DFT results

In experiments on NdTaO4 (M-type fergusonite, I2/a, C2/c), the electronic permittivity is 4.57 (ceramic, 300 K, infrared reflectivity fit). NdTaO$_{4}$ [P2$_{1}$/c, no. 14] was studied in r²SCAN, where its high-frequency dielectric constant ε$_{∞}$ equals 4.66, its wavenumber of the lowest optical phonon at the Γ point equals 47 1/cm, its wavenumber of the highest vibrational mode at the Brillouin zone center with TO–LO splitting equals 862 1/cm and its average frequency ω$_{avg}$ of the polar lattice vibrations equals 125 1/cm.
Within r²SCAN, Mg10Cd4SnTe16 [Imm2] is found to have a high-frequency dielectric constant ε$_{∞}$ of 6.05.
Sr$_{2}$ZrSnSi$_{2}$O$_{10}$ [P$\bar{1}$, no. 2] was studied in r²SCAN, where its high-frequency dielectric constant ε$_{∞}$ equals 3.31, its wavenumber of the lowest optical phonon at the Γ point equals 49 1/cm and its wavenumber of the highest vibrational mode at the Brillouin zone center with TO–LO splitting equals 984 1/cm.
Mg$_{4}$Ti$_{3}$O$_{10}$ [C2, no. 5] was studied in HSE, where its high-frequency dielectric constant ε$_{∞}$ equals 3.74, its wavenumber of the lowest optical phonon at the Γ point equals 114 1/cm and its wavenumber of the highest vibrational mode at the Brillouin zone center with TO–LO splitting equals 805 1/cm.
Within HSE, Mg$_{3}$Al$_{4}$O$_{9}$ [P$\bar{1}$, no. 2] is found to have a high-frequency dielectric constant ε$_{∞}$ of 2.88, a wavenumber of the lowest optical phonon at the Γ point of 107 1/cm and a wavenumber of the highest vibrational mode at the Brillouin zone center with TO–LO splitting of 854 1/cm.
monoclinic LaNbO$_{4}$ was studied in r²SCAN, where its high-frequency dielectric constant ε$_{∞}$ equals 4.41, its wavenumber of the lowest optical phonon at the Γ point equals 92 1/cm, its wavenumber of the highest vibrational mode at the Brillouin zone center with TO–LO splitting equals 827 1/cm and its average frequency ω$_{avg}$ of the polar lattice vibrations equals 119 1/cm.
Pb$_{2}$BeSi$_{2}$O$_{7}$ [C2/c, no. 15] was studied in r²SCAN, where its high-frequency dielectric constant ε$_{∞}$ equals 3.85, its wavenumber of the lowest optical phonon at the Γ point equals 51 1/cm and its wavenumber of the highest vibrational mode at the Brillouin zone center with TO–LO splitting equals 1042 1/cm.
Within HSE, Tb$_{2}$Hf$_{2}$O$_{7}$ [Ama2, no. 40] is found to have a high-frequency dielectric constant ε$_{∞}$ of 4.01, a wavenumber of the lowest optical phonon at the Γ point of 70 1/cm and a wavenumber of the highest vibrational mode at the Brillouin zone center with TO–LO splitting of 817 1/cm.
orthorhombic perovskite YGaO$_{3}$ was studied in r²SCAN, where its high-frequency dielectric constant ε$_{∞}$ equals 4.20, its wavenumber of the lowest optical phonon at the Γ point equals 108 1/cm and its wavenumber of the highest vibrational mode at the Brillouin zone center with TO–LO splitting equals 671 1/cm.
NdSc(BO$_{3}$)$_{2}$ [R$\bar{3}$, no. 148] was studied in r²SCAN, where its high-frequency dielectric constant ε$_{∞}$ equals 3.43, its wavenumber of the lowest optical phonon at the Γ point equals 91 1/cm and its wavenumber of the highest vibrational mode at the Brillouin zone center with TO–LO splitting equals 1374 1/cm.
pyrochlore Y$_{2}$Hf$_{2}$O$_{7}$ [Fd$\bar{3}$m, no. 227] was studied in HSE, where its high-frequency dielectric constant ε$_{∞}$ equals 3.97, its wavenumber of the lowest optical phonon at the Γ point equals 35 1/cm and its wavenumber of the highest vibrational mode at the Brillouin zone center with TO–LO splitting equals 806 1/cm.
Within HSE, Ca2MgWO6 [P21/c] is found to have a high-frequency dielectric constant ε$_{∞}$ of 3.84, a wavenumber of the lowest optical phonon at the Γ point of 91 1/cm and a wavenumber of the highest vibrational mode at the Brillouin zone center with TO–LO splitting of 850 1/cm.